When tetragonal BaPbO3 in I4/mcm is calculated with DFT-PBEsol, the average volume per atom is 16 Å3/atom. In experiments on BaPbO3 (C2/m), the volume is 15.47 Å³/atom (diffraction).
We ran DFT-PBEsol on rhombohedral BiAlO3 in #161 and found that its average volume per atom is 11 Å3/atom.
We ran DFT-PBEsol on pyrite-type osmium diselenide and found that its average volume per atom is 17 Å3/atom. As measured, it has a volume of 17.52 Å³/atom (diffraction).
We ran DFT (LDA) on hcp Sr in P63/mmc and found that its average volume per atom is 46 Å3/atom. As measured, Sr (Fm-3m) has a volume of 56.32 Å³/atom (diffraction).